Crystal & Symmetry & System & Theory & Remark & Result & experimental value \\
\hline
titanium orthosilicate (TiSiO$_{4}$) & Cmmm & - & PBEsol & - & calculated lowest direct band-gap energy E$_{dir}$ 1.036 eV & - \\
indium aluminum antimonide In$_{2}$AlSb$_{3}$ & I$\bar{4}$m2 & (100)-oriented surface, film 6.8 angstroms in thickness & PBEsol & doubtful & electron work function 4.66 eV & - \\
intermetallic Ag$_{6}$InSn & P4/mmm & neutral In monovacancy (V$_{In}$), 32-atom supercell, elemental reference states & r²SCAN & - & defect formation energy 0.83 eV & - \\
FeTe2 & - & (010) film, about 9 Å thick, with Se for the outermost Te & PBEsol & - & electron work function 4.92 eV & - \\
NbTaRu$_{2}$Ba$_{4}$O$_{12}$ & I4/mmm & - & PBEsol & - & average volume per atom 13.1 Å³/atom & - \\
Sn & Imma & (100) surface, 11.5 Å film & PBEsol & - & calculated E$_{gap}$ 0.00 eV & bulk Sn (Fd-3m): band gap 0 eV (at an unstated temperature) \\
sodium gold copper oxide Na$_{6}$AuCuO$_{4}$ & Cmmm & - & r²SCAN & - & electron band mass 1.38 m_0 & - \\
W3Ge2Si4 & Fmm2 & (010) surface, 20.8 Å film & PET-OMAD-S (machine-learned potential) & - & surface energy per unit area 1.83 J m⁻² & - \\
Cd$_{4}$Hg$_{4}$Se$_{4}$TeS$_{3}$ & Imm2 & - & PBE & - & average volume per atom 29.6 Å³/atom & - \\
La3LuO6 & Cm & (010) surface, 7.7 Å film & r²SCAN & - & surface energy per unit area 1.04 J m⁻² & - \\
PdSeS & P2$_{1}$/c & - & PBEsol & - & K$_{0}$ 40 GPa & - \\
HfGe$_{3}$O$_{8}$ & Cmmm & N substitutional on O (N$_{O}$) (site 1 of 3), 6.25% N doping & r²SCAN & - & unit-cell edge length a 6.347 Å; lattice parameter b 6.474 Å; unit cell dimension c 5.963 Å; average distance from the dopant site to its 3 nearest neighbors 1.969 Å; volumetric strain based on volume per atom 0.870 % & - \\